{"formula": "CuSr2O3", "sg": "Immm, orthorhombic", "xc": "SevenNet-l3i5 (machine-learned potential)", "formation energy [eV per atom]": -2.09}
{"formula": "(11-20)-oriented Cd2STe surface", "sg": "P3m1, trigonal", "case": "slab thickness = 8.7 Å", "xc": "GGA-PBE", "remark": "doubtful: it includes the strain energy of another functional's geometry", "surface energy [J/m²]": 0.13}
{"formula": "Al6MoNb", "sg": "P4/mmm, tetragonal", "case": "Sn dopant on an Al site (next to 8 Al and 4 Mo), 1 of 24 replaced", "xc": "r²SCAN", "density of states within about 0.4 eV of the Fermi level [states/eV per atom]": 0.356}
{"formula": "(11-20)-oriented GaIn4As2Sb3 surface", "sg": "R3m, rhombohedral", "case": "slab thickness = 9.0 Å", "xc": "GGA-PBE", "surface energy [J/m²]": 0.30}
{"formula": "BaMg2Tl", "sg": "Fm-3m", "case": "(110) surface, 10.8 Å film", "xc": "r²SCAN", "remark": "doubtful", "density of states within about 0.2 eV of the Fermi level [states/eV per atom]": 0.608}
{"formula": "KAgSiO3", "sg": "C2/c", "case": "(001) surface, 5.0 Å film", "xc": "GGA-PBE", "remark": "doubtful: it includes the strain energy of another functional's geometry", "surface energy [J/m²]": 0.13}
{"formula": "TiZr3HfN5", "sg": "R3m, rhombohedral", "case": "neutral vacant N site (site 2 of 5), 40-atom host supercell, chemical potentials taken from the elemental phases", "xc": "DFT-LDA", "remark": "doubtful", "formation energy [eV]": 3.54}
{"formula": "(100)-oriented NbVO4 surface", "sg": "P-421m, tetragonal", "case": "slab thickness = 9.4 Å", "xc": "GGA-PBE", "net magnetic moment [μB per atom]": 0.33}
{"formula": "Cd2SSe", "sg": "Pmn21, orthorhombic", "case": "neutral antisite S on the Se sublattice, supercell size: 32 atoms", "xc": "HSE03", "calculated widest gap near the Fermi level [eV]": 1.762, "calculated gap between filled and empty levels [eV]": 1.762}
{"formula": "(010)-oriented GaAlAs2 surface", "sg": "Cm, monoclinic", "case": "slab thickness = 9.9 Å", "xc": "PET-MAD-S 1.6+D3(BJ) (machine-learned potential)", "surface energy [J/m²]": 0.84}
{"formula": "Zn2SeS", "sg": "P-4m2, tetragonal", "case": "neutral antisite S on the Se sublattice, 32-atom host supercell, chemical potentials taken from the elemental phases", "xc": "PBE+D3(BJ)", "remark": "doubtful: it includes the strain energy of another functional's geometry", "formation energy [eV]": -0.44}
{"formula": "SnGe3Si2N8", "sg": "Pm", "case": "neutral N vacancy (site 8 of 8), 28-atom cell, from the pure elements", "xc": "PET-OMat-S (machine-learned potential)", "formation energy [eV]": 3.69}
{"formula": "Y3Ni2PdAl3", "sg": "P-6", "xc": "DFT-LDA", "calculated band gap [eV]": 0.00}
{"formula": "Ni2GeSi", "sg": "Pmc21, orthorhombic", "xc": "PET-OMat-S (machine-learned potential)", "remark": "without LO-TO splitting", "highest zone-center phonon frequency [cm⁻¹]": 363}
{"formula": "(110)-oriented Nb surface", "case": "slab thickness = 9.2 Å", "xc": "DFT-LDA", "mean distance to the nearest neighbour [Å]": 2.713, "distance between the film's outermost nuclei [Å]": 6.679, "shortest distance between two atoms [Å]": 2.713}
{"formula": "rutile-type ZrO2", "sg": "P42/mnm, tetragonal", "xc": "HSE", "calculated smallest direct gap [eV]": 5.238, "measured": "ZrO2 (monoclinic, P21/c): smallest direct gap 5.3 eV (electron energy loss spectroscopy)"}
{"formula": "HfZrTi2N4", "sg": "Pmm2", "case": "neutral Hf vacancy, 32-atom cell", "xc": "GGA-PBEsol", "density of states within about 0.4 eV of the Fermi level [states/eV per atom]": 0.312}
{"formula": "SnNbS4", "sg": "P2/m, monoclinic", "case": "ultrathin sheet, 2-layer stack", "xc": "r2SCAN+D3(BJ)-ATM", "work function [eV]": 5.80}
{"formula": "Na2HF", "sg": "P4/mmm, tetragonal", "xc": "GGA-PBEsol", "elastic Debye temperature [K]": 486.7}
{"formula": "FeNiB2", "sg": "I-4m2", "case": "neutral B vacancy (site 2 of 2), 32-atom cell", "xc": "r²SCAN", "density of states within about 0.4 eV of the Fermi level [states/eV per atom]": 0.384, "spin polarisation near the Fermi level [%]": -16.24, "net spin moment of the cell [μB]": 12.25, "largest spin moment on one atom [μB]": 2.100}
{"formula": "(010)-oriented HgP4 surface", "sg": "P21/c, monoclinic", "case": "slab thickness = 10.4 Å", "xc": "DFT-LDA", "remark": "doubtful: it includes the strain energy of another functional's geometry", "surface energy [J/m²]": 0.74}
{"formula": "MoW2Si6", "sg": "C222, orthorhombic", "case": "neutral H interstitial, 36-atom host supercell, chemical potentials taken from the elemental phases", "xc": "DFT-LDA", "remark": "doubtful: it includes the strain energy of another functional's geometry", "formation energy [eV]": 1.75}
{"formula": "(11-20)-oriented TiSiC2 surface", "sg": "P3m1, trigonal", "case": "slab thickness = 6.4 Å", "xc": "GGA-PBE", "mean distance to the nearest neighbour [Å]": 1.884, "distance between the film's outermost nuclei [Å]": 5.013, "shortest distance between two atoms [Å]": 1.792}
{"formula": "HfTi3O8", "sg": "I-42m", "xc": "GGA-PBE", "highest zone-centre vibration of the computed cell [cm⁻¹]": 777.2}
{"formula": "(010)-oriented orthorhombic Ca2Ge surface", "case": "slab thickness = 9.6 Å", "xc": "GGA-PBEsol", "surface energy [J/m²]": 0.82}
{"formula": "Ti3ZrHf2Y2", "sg": "Fmm2, orthorhombic", "xc": "PW91", "remark": "doubtful: it includes the strain energy of another functional's geometry", "energy of mixing from YHfZr2 and YHfTi2 in the Pmm2 structure [meV/atom]": -13.51}
{"formula": "GeSb2Se4", "sg": "R3m, rhombohedral", "case": "Ga dopant on a Ge site, 1 of 4 replaced", "xc": "rev-vdW-DF2", "remark": "doubtful", "substitution energy [eV]": -0.14}
{"formula": "In3Ag2", "case": "film with its surfaces parallel to the (0001) planes, around 12 angstroms thick, outermost indium swapped out for aluminum", "xc": "GGA-PBEsol", "mean distance to the nearest neighbour [Å]": 2.794, "height between the outermost atoms [Å]": 9.210, "distance from a replaced site to the nearest atom of the rest of the film [Å]": 2.728}
{"formula": "(11-20)-oriented AlGa4P2As3 surface", "sg": "R3m, rhombohedral", "case": "slab thickness = 3.9 Å", "xc": "optB88-vdW", "ionization potential [eV]": 5.56}
{"formula": "AuSn2", "sg": "I4/mmm", "case": "(001) surface, 12.9 Å film", "xc": "GGA-PBEsol", "mean distance to the nearest neighbour [Å]": 2.971, "distance between the film's outermost nuclei [Å]": 10.25, "shortest distance between two atoms [Å]": 2.955}
{"formula": "N-phase NbNaO3", "xc": "HSE06@PBE", "calculated band gap [eV]": 4.57, "measured": "NbNaO3 (Pbcm): band gap 3.78 eV (295 K, spectroscopic ellipsometry)"}
{"formula": "(11-20)-oriented Al2GaAsSb2 surface", "sg": "P3m1, trigonal", "case": "slab thickness = 8.6 Å", "xc": "PET-OMat-S (machine-learned potential)", "surface energy [J/m²]": 0.51}